At the rev-vdW-DF2 level, Ti2H3Br3 in Amm2 shows a volume of 21.9 Å³ per atom.
According to rev-vdW-DF2, cubic CaS2 in Pa-3 has a volume of 24.1 Å³ per atom.
According to LDA, A15 V3Au in Pm-3n (+1% uniaxial strain along [001]) has a volume of 13.7 Å³ per atom. Experimentally, unstrained V3Au (Pm-3m) has a volume of 15.57 Å³/atom (diffraction).
According to PBEsol, Sr2FeMoO6 in I4/m has a volume of 12.1 Å³ per atom. In experiments on Sr2FeMoO6 (I4/mmm), the volume is 12.28 Å³/atom (diffraction).
At the mBEEF level, tetragonal MnZn in P4/mmm (spins parallel) (remark: doubtful) shows a volume of 14.5 Å³ per atom. As measured, MnZn (Pm-3m) has a volume of 14.47 Å³/atom (diffraction).
At the PBEsol level, rhombohedral DyOF shows a volume of 13.0 Å³ per atom.
At the PBEsol level, tetragonal CSi3 in P-4m2 shows a volume of 14.6 Å³ per atom.
At the SevenNet-0 (machine-learned potential) level, TiVSi in P4/nmm shows a volume of 14.5 Å³ per atom.
According to r2SCAN, RbPtO6I in P312 has a volume of 16.6 Å³ per atom.
At the r2SCAN level, Ru2BiO6 in P-31m (+1% biaxial strain in the (0001) plane) shows a volume of 12.6 Å³ per atom.
According to r²SCAN+rVV10, hexagonal VGe2 in P6222 has a volume of 14.3 Å³ per atom.
At the N12 level, rhombohedral Sb4Te3 in R-3m (-3% uniaxial strain along [11-20]) shows a volume of 31.5 Å³ per atom.
At the rev-vdW-DF2 level, trigonal ordered VS0.8Se1.2 in P3m1 shows a volume of 18.4 Å³ per atom.
At the r2SCAN level, cubic MgScCuZn in F-43m shows a volume of 16.7 Å³ per atom.
At the LDA level, tetragonal Ba2CoAgN in P4/mmm shows a volume of 22.0 Å³ per atom.
According to r2SCAN, monoclinic AlCu11 in C2/m has a volume of 11.7 Å³ per atom.
At the LDA level, cubic HgTe in F-43m shows a volume of 33.6 Å³ per atom. When HgTe (F-43m) is measured, the volume is 33.85 Å³/atom (diffraction).
At the HSE06+D3 level, CdSbO2F in P21/m shows a volume of 15.7 Å³ per atom.
At the r2SCAN level, H2V2O5 in C2/m (+2.4% biaxial strain in the (001) plane) shows a volume of 9.8 Å³ per atom.
At the PBEsol level, orthorhombic ordered Ti0.125Zr0.875 in Immm shows a volume of 21.5 Å³ per atom.
At the N12 level, rhombohedral MgPb3SnSe5 in R3m shows a volume of 26.7 Å³ per atom.
At the r²SCAN+D3(BJ) level, monoclinic C10H10Br4 in P21/c (at 6 GPa) shows a volume of 10.0 Å³ per atom. In the lab, C10H10Br4 (P21/c) at ambient pressure shows a volume of 12.87 Å³/atom (298 K, diffraction).
At the SevenNet-0 (machine-learned potential) level, tetragonal ordered Ta0.5Nb0.5CoSi2 in P-4m2 shows a volume of 13.6 Å³ per atom.
According to HSE06, AuCu2Li in I-4m2 has a volume of 13.6 Å³ per atom.
According to HSE06+D3(BJ), monoclinic P4SO6 in P21/c (at 1 GPa) has a volume of 14.7 Å³ per atom.
At the PBEsol level, Cu5InF8 in R-3m shows a volume of 13.0 Å³ per atom.
According to HSE06, rhombohedral AuInSTe in R3m has a volume of 29.7 Å³ per atom.
According to r2SCAN, rhombohedral NiAlF6 in R-3 has a volume of 10.8 Å³ per atom.
At the PET-OMat-S (machine-learned potential) level, trigonal ordered Mg0.125Hg0.875S0.5Se0.5 in P3m1 (+2.4% biaxial strain in the (11-20) plane) shows a volume of 29.0 Å³ per atom.
At the PET-OMat-S (machine-learned potential) level, orthorhombic MnSn6 in Cmcm shows a volume of 25.8 Å³ per atom.
At the MACE-MPA-0 (machine-learned potential) level, Sc2NiGa2 in Amm2 shows a volume of 17.3 Å³ per atom.
According to PBEsol, tetragonal CrPd5Te in P4/mmm (at 16 GPa) has a volume of 15.1 Å³ per atom.